Compound  Symmetry  System  Functional  Remark  Result  measured
As2CoO6  P-31m, trigonal  -  PBEsol+SOC  not the ground state  largest local magnetic moment (spin contribution) 2.630 Bohr magnetons; max. abs. orbital moment on a single atom 0.159 Bohr magnetons  ordered moment = 2.66 μB (for Co, low-temperature neutron powder diffraction)
Cs2NaUCl6  Fm-3m  -  LDA+U  -  largest local magnetic moment (spin contribution) 2.626 Bohr magnetons  -
CrSeBr  P3m1  sheet, 1 layer  HSEsol  -  largest local magnetic moment (spin contribution) 3.219 Bohr magnetons  -
CoCs2Pd2S4  Fmmm, orthorhombic  -  DFT-r2SCAN  -  largest local magnetic moment (spin contribution) 1.093 Bohr magnetons  -
F8Fe2Mn  I-42m, tetragonal  -  BEEF-vdW  not the ground state  largest local magnetic moment (spin contribution) 4.602 Bohr magnetons  -
F2H2Sn  P21, monoclinic  In substituting for Sn, 1 in every 6 substituted  DFT (LDA)  doubtful: differences from other cells or methods may come from unequal k-meshes, smearings or other settings  largest local magnetic moment (spin contribution) 0.741 Bohr magnetons  -
ClCoF  P21/m, monoclinic  -  mTASK  -  largest local magnetic moment (spin contribution) 2.804 Bohr magnetons  -
HfMgMnSe4  Imma, orthorhombic  -  DFT-r2SCAN  -  largest local magnetic moment (spin contribution) 4.501 Bohr magnetons  -